formula  space group  case  measured  functional  remark  result
ordered HgS$_{0.6}$Se$_{0.4}$  I$\bar{4}$m2  -  -  Stillinger-Weber (force field)  -  lowest q = 0 optical phonon frequency ν$_{opt}$ (minus sign if imaginary) 39.00 1/cm
LaYAl$_2$O$_6$  I$\bar{4}$2m  uniaxial strain ε = -1.6% along [100]  -  hybrid DFT (HSE06)  -  calculated smallest valence-to-conduction band gap at the same k-point 5.091 eV
CaSrZr$_2$O$_6$  P4/mmm  at 3 GPa  -  BLYP  -  effective mass of electrons 0.50 m_0
Al$_3$As$_2$Sb  P3m1  biaxial ε$_∥$ = -4.5%, (11$\bar{2}$0) plane  -  DFT (r2SCAN)  -  calculated energy gap 0.35 eV
GeBi$_2$SeTe$_3$  Imm2  -  -  DFT-PBE  -  volumetric mass density 6.513 g/cm3; average nearest-neighbour interatomic distance 2.844 Å; unit-cell edge length a 6.066 Å; unit-cell parameter b 6.239 Å; unit-cell edge length c 12.83 Å; mean first-shell distance at the Bi site 3.093 Å
MgPbO$_2$  P4/nmm  +1.6% strain along the [001] axis, no transverse cell relaxation  -  DFT-PBEsol  without LO-TO splitting  top zone-centre optical mode 643 1/cm
HfSe2  P42/mnm  -  -  DFT-PBEsol  -  mean atomic volume 25.3 Å³/atom
CaLa$_2$FeO$_6$  R$\bar{3}$  -  -  DFT-PBEsol  -  unit-cell edge length a 5.752 Å; unit-cell edge length c 13.21 Å; volumetric mass density 6.180 g/cm3; average nearest-neighbour interatomic distance 2.019 Å
InGa$_3$Al$_2$As$_6$  P3m1  -  -  DFT (LDA)  -  mean atomic volume 23.1 Å³/atom
W$_2$MoSi$_6$  I4/mmm  -  -  DFT (r2SCAN)  -  mean atomic volume 13.4 Å³/atom
CoVC$_2$  Pnma  -  -  DFT-PBE  -  calculated E$_{CBM}$ − E$_{VBM}$ over the mesh k-points only (may exceed the true E$_g$, taken as 0 if below 0.1 eV) 0.00 eV
GeGa$_2$Te$_4$  -  nanosheet  -  DFT-PBE  -  average nearest-neighbour interatomic distance 2.796 Å; vertical distance between the top and bottom atoms 10.25 Å; unit-cell edge length a 4.070 Å; mean bond length between the Ga site and its 6 nearest neighbours 2.881 Å
W3MoSi8  Cmmm  +1% biaxial strain in the (100) plane  -  DFT (r2SCAN)  -  maximum distance from W to its first-shell neighbors 2.644 Å; out-of-plane strain ε$_⊥$ for the (100) orientation -0.330 %
AuAg$_8$In$_2$Sb  Amm2  biaxial ε$_∥$ = -0.8%, (001) plane  -  DFT-PBE  -  mean atomic volume 19.4 Å³/atom
LuNi$_4$B  P6/mmm  -  a = 4.934, c = 6.918 Å (298 K)  DFT-PBE  -  unit-cell edge length a 4.909 Å; unit-cell edge length c 6.924 Å
BiSb$_5$Te$_9$  -  nanosheet, +2% in-plane uniaxial strain perpendicular to the shortest lattice vector, other dimensions fixed  -  revPBE  -  VBM depth below vacuum 5.04 eV
Rb$_2$MnHgF$_6$  I4/mmm  -  -  PBE+U  -  magnetization M 0.00 μ_B/atom
RuNi$_3$CuAl$_5$  P4mm  -  -  DFT (r2SCAN)  -  unit-cell edge length a 2.947 Å; unit-cell edge length c 14.18 Å; volumetric mass density 6.412 g/cm3; average nearest-neighbour interatomic distance 2.509 Å; distance from aluminum to the closest atom in its first coordination shell 2.486 Å; maximum distance from Al to its first-shell neighbors 3.019 Å
La$_2$Co$_3$Ni$_9$P$_7$  P$\bar{6}$  -  -  DFT-PBE  -  calculated E$_{CBM}$ − E$_{VBM}$ over the mesh k-points only (may exceed the true E$_g$, taken as 0 if below 0.1 eV) 0.00 eV
Sc$_3$YB$_2$N$_6$  Cm  biaxial ε$_∥$ = -3%, (100) plane  -  r2SCAN+rVV10  -  calculated energy gap 2.23 eV
NiPt  I4$_1$/amd  -  Ni0.5Pt0.5 (alloy, Fm-3m): ordered moment 0.28 μB (for Ni, magnetic diffuse neutron scattering)  LAK  -  electronic density of states near the Fermi level (within about 0.2 eV) 0.942 states/eV per atom; Fermi-surface average of v$_F$ 3.177 10⁵ m/s; spin polarisation in the vicinity of the Fermi level -71.28 %; maximum atom-resolved spin moment 0.993 μB
scandium oxychloride  P4/nmm  -  -  PET-OMat-S+D3(BJ) (machine-learned potential)  doubtful: it relaxed to a cell whose proportions differ from the given one's by over 8%  mean atomic volume 16.0 Å³/atom
PbSrF2I2  R-3m  -  -  PET-MAD-S 1.6+D3(BJ) (machine-learned potential)  without LO-TO splitting  top zone-centre optical mode 241 1/cm
YScInN3  Cmcm  -  -  SevenNet-0+D3(BJ) (machine-learned potential)  -  bulk modulus 180 GPa
WO3  Pbcm  -  WO3 (P21/c): volume 13.24 Å³/atom (diffraction)  DFT-PBE  -  mean atomic volume 14.4 Å³/atom
CdSnO$_2$  Imma  -  -  r2SCAN+rVV10  doubtful  effective mass of electrons 0.80 m_0
RuNi$_2$Cu  R3m  -  -  WC  -  calculated energy gap 0.00 eV
In2Ga3As5  R3m  -  Ga0.6In0.4As (alloy, F-43m): band gap 0.9 eV (polycrystal, direct, n-type, extrapolated to 0 K, optical absorption)  DFT (r2SCAN)  -  calculated energy gap 0.19 eV
MgCr$_4$S$_8$  R3m  uniaxial strain ε = +3% along [11$\bar{2}$0]  -  DFT-PBE  doubtful: the average over energy may be far from the value at the Fermi level itself, and can even change the other way  electronic density of states near the Fermi level (within about 0.4 eV) 0.399 states/eV per atom
Sr₃TiMoO₇  I4mm, tetragonal  +2% biaxial strain in the (100) plane  -  PET-OMat-S (machine-learned potential)  -  strain energy per atom 7.934 meV per atom; average in-plane stress (tensile positive) 4.563 GPa
ordered AlP$_{0.25}$As$_{0.75}$  P$\bar{4}$3m  uniaxial strain ε = +2% along [001]  -  HSE06@PBE  -  calculated energy gap 1.92 eV
V$_3$Mn$_3$O$_8$  R$\bar{3}$m  -  -  DFT (r2SCAN)  -  maximum atom-resolved spin moment 4.460 μB